DFT (LDA) run on α-germanium selenide (Pnma), two-dimensional (2D) nanosheet, 2 layers finished: valence band maximum below the vacuum level = 4.77 eV; vs experiment: GeSe (orthorhombic (GeS-type, Pnma)): ionisation energy 5.47 eV (photoemission)
WC run on hexagonal diamond silicon (P6_3/mmc), (10-11) slab, 10.3 Å film, hydrogen-capped finished: valence band maximum below the vacuum level = 4.61 eV
HSE06@PBE run on Ge3Si (P6_3mc), (10-10) slab, 3.5 Å film, hydrogen-capped finished: valence band maximum below the vacuum level = 5.32 eV
optB88-vdW run on lithium thiogallate (I-42d), (1 1 0) slab, 10.0 Å film finished: valence band maximum below the vacuum level = 6.37 eV
DFT (r2SCAN) run on zinc-blende tin carbide, (1 1 0) slab, 3.6 Å film, hydrogen-capped finished: valence band maximum below the vacuum level = 5.13 eV
DFT-PBEsol run on 2H-SiC (P63mc), (10-10) surface, 16.0 Å film, hydrogen-capped finished: valence band maximum below the vacuum level = 4.92 eV
DFT-PBE run on ZrO2 (P42/nmc), (100) surface, 10.7 Å film finished: valence band maximum below the vacuum level = 5.58 eV
PBE0 run on ScGa2Al3N6 (C2/m), (0 1 0) slab, 13.4 Å film finished: valence band maximum below the vacuum level = 5.89 eV
DFT (LDA) run on Si2GeSn (P3m1), (11-20) slab, 6.1 Å film, hydrogen-capped finished: valence band maximum below the vacuum level = 5.03 eV
DFT-PBEsol run on SnGe (P6_3mc), (11-20) slab, 8.6 Å film, hydrogen-capped finished: valence band maximum below the vacuum level = 4.67 eV
WC run on CsKSnCl6 (F-43m), (110) surface, 11.2 Å film finished: valence band maximum below the vacuum level = 7.24 eV
DFT-PBE run on B2NP (P3m1), (11-20) slab, 4.3 Å film finished: valence band maximum below the vacuum level = 5.42 eV
hybrid DFT (HSE06) run on alumina (R3m), (11-20) slab, 7.5 Å film finished: valence band maximum below the vacuum level = 7.75 eV
r²SCAN+D3(BJ) run on ZrPtS2Se2 (Pm), two-dimensional (2D) nanosheet, 2 layers (remark: doubtful) finished: valence band maximum below the vacuum level = 5.49 eV
r²SCAN+SOC run on GaSe, sheet, under -1% of biaxial strain in its plane finished: valence band maximum below the vacuum level = 6.17 eV
HSE06@PBE run on InGa3P2As2 (Cm), (0 1 0) slab, 10.0 Å film finished: valence band maximum below the vacuum level = 5.47 eV
DFT-PBEsol run on chalcopyrite zinc tin phosphide, (1 1 0) slab, 7.9 Å film finished: valence band maximum below the vacuum level = 5.16 eV; vs experiment: ZnSnP2 (I-42d): ionisation energy 5.2 eV
DFT-PBEsol run on GaAlNP (Cm), (0 1 0) slab, 8.7 Å film finished: valence band maximum below the vacuum level = 4.83 eV
DFT-PBEsol run on Sn2CGe (R3m), (11-20) slab, 3.9 Å film finished: valence band maximum below the vacuum level = 4.60 eV
PBE+D3(BJ) run on cesium triiodide (Pnma), (0 0 1) slab, 5.0 Å film finished: valence band maximum below the vacuum level = 5.99 eV
DFT-PBE run on InGaAl2O6 (P-3m1), (10-10) surface, 5.5 Å film finished: valence band maximum below the vacuum level = 6.27 eV
HSEsol run on Al3PAs2 (P3m1), (11-20) surface, 4.0 Å film finished: valence band maximum below the vacuum level = 6.29 eV
rVV10 run on SrNi2As2 (I4/mmm), (101) surface, 3.9 Å film finished: valence band maximum below the vacuum level = 4.75 eV
HSE06@PBE run on Ca2NCl (R-3m), (11-20) surface, 10.9 Å film finished: valence band maximum below the vacuum level = 3.65 eV
PBE+D3(BJ) run on alpha-quartz SiO2 (P3221), (10-10) surface, 11.4 Å film (remark: doubtful: the cell's symmetry or starting geometry may have kept it from a lower structure) finished: valence band maximum below the vacuum level = 7.37 eV; vs experiment: SiO2 (amorphous): ionisation energy 9.4 eV
DFT (r2SCAN) run on Sr2PdO3 (Immm), (0 1 0) slab, 4.0 Å film finished: valence band maximum below the vacuum level = 3.43 eV
DFT-PBE run on GeSb2SeTe3, neutral antisite Te on the Se sublattice (Te_Se) in a sheet, 28-atom cell (remark: doubtful) finished: valence band maximum below the vacuum level = 4.32 eV
PBE+D3(BJ) run on Sn3SSe5 (Cm), two-dimensional (2D) nanosheet, 2 layers (remark: doubtful) finished: valence band maximum below the vacuum level = 5.87 eV
PBE+D3(BJ) run on zinc-blende AlAs (F-43m), (110) surface, 8.1 Å film finished: valence band maximum below the vacuum level = 5.34 eV; vs experiment: AlAs (F-43m): ionisation energy 6 eV
HSE06@PBE run on In2SSe2 (Cm), two-dimensional (2D) nanosheet, 1 layer (remark: doubtful) finished: valence band maximum below the vacuum level = 6.73 eV
WC run on Mg3Zn2O5 (I4/mmm), (1 1 0) slab, 8.5 Å film finished: valence band maximum below the vacuum level = 4.64 eV
DFT-PBE run on hafnium silicate (I-4m2), (1 0 0) slab, 5.6 Å film finished: valence band maximum below the vacuum level = 5.92 eV